First-principles data

hexagonal ScC (P6̄2m) | r²SCAN | bulk modulus K 162 GPa
ZrTiV2O6 (R3) | r2SCAN+U with independent particles and r2SCAN+U's gap, where absorption reaches 1 per μm (remark: by direct transitions alone, 0.11 eV above the indirect gap) | photon energy at which the absorption coefficient reaches 1 μm⁻¹ 1.41 eV
cubic NiBaH₃ (Pm3̄m) | r²SCAN | largest atomic magnetic moment 0.51 μ_B | μ_0M_s 0.00 T | absolute value of the spin polarization at E_F 0.00 % | FM stabilisation energy against the most favourable competing order -22 meV per magnetic atom
LaSm2Th4N7 (R-3m), (01-18) surface | r²SCAN | electron work function 2.27 eV
trigonal ZrBaTeO₆ (P312) | r²SCAN | formation energy -2.53 eV per atom
cubic Ga₃In₂La₃O₁₂ (Ia3̄d) | HSE06 | calculated minimum direct band gap 4.57 eV | bandgap calculated with spin–orbit coupling (SOC) 4.56 eV | density ρ 6.41 g/cm³ | energy above the convex hull of competing phases -34 meV/atom
triclinic CuAg₂PO₄ (P1) | r2SCAN+rVV10 | density ρ 6.24 g/cm³ | energy above the convex hull of competing phases 70 meV/atom | atomisation energy per atom 4.45 eV per atom
rhombohedral Li₂O₂ (R3m) | HSE06 | calculated energy gap 4.07 eV; vs measured: Li2O2 (P63/mmc): optical gap = 3.0 eV (powder, 295 K, UV/Vis diffuse reflectance)